We ran r2SCAN on double perovskite Sr$_{2}$HoNbO$_{6}$ and found that its √⟨u_a²⟩ of Sr at 298 K is 0.086 angstrom, its rms displacement of Sr along the b axis at 298 K is 0.089 angstrom, its rms displacement of Sr along c at 298 K is 0.088 angstrom, its √⟨u_a²⟩ of Ho at 298 K is 0.062 angstrom, its rms displacement of Ho along the b axis at 298 K is 0.062 angstrom and its rms displacement of Ho along c at 298 K is 0.063 angstrom.
When α-BBO (BBO) is calculated with r2SCAN, the formation energy from the elements is -2.90 eV atom⁻¹.
We ran r2SCAN on La$_{6}$WO$_{12}$ [No. 148] and found that its formation energy from the elements is -3.50 eV atom⁻¹. Measurements on La6WO12 (phase not stated) find a formation enthalpy of -6412 kJ/mol, or -3.4977 eV/atom.
When L12 TiPd3 [Pm-3m] (at 600 K) is calculated with r2SCAN, the cubic anharmonicity of the forces at classical thermal amplitudes as a percentage of the harmonic term is 24, the percentage contribution of four-phonon processes to the scattering of heat-carrying phonons is 16 and the 100 × κ$_{C}$/(κ$_{P}$ + κ$_{C}$) is 7.
When Hg$_{3}$Te$_{2}$Cl$_{2}$ [No. 199] is calculated with r²SCAN+rVV10, the calculated VBM–CBM gap is 2.09 eV. Experimentally, it has a band gap of 2.6 eV.
When Sr$_{2}$Zn$_{3}$As$_{2}$O$_{2}$ [No. 139] is calculated with r2SCAN, the hull distance is 0.0 meV/atom, the atomization energy per atom is 3.65 eV atom⁻¹ and the density is 5.81 g/cm^3.
We ran r2SCAN on 3R β-copper(I) thiocyanate (remark: signs depend on the cell's orientation) and found that its electronic part of the linear electro-optic coefficient r$_{33}$ is 3.18 pm/V, its electronic part of the linear electro-optic coefficient r$_{13}$ is -1.95 pm/V, its electronic part of the linear electro-optic coefficient r$_{51}$ is -1.18 pm/V and its electronic part of the linear electro-optic coefficient r$_{22}$ is 1.56 pm/V.
We ran r2SCAN on SnMnAgS4 [Imma, orthorhombic] and found that its hull distance is 0.0 meV/atom, its atomization energy per atom is 3.61 eV atom⁻¹, its density is 4.63 g/cm^3 and its formation enthalpy with spin-orbit coupling is -0.582 eV atom⁻¹.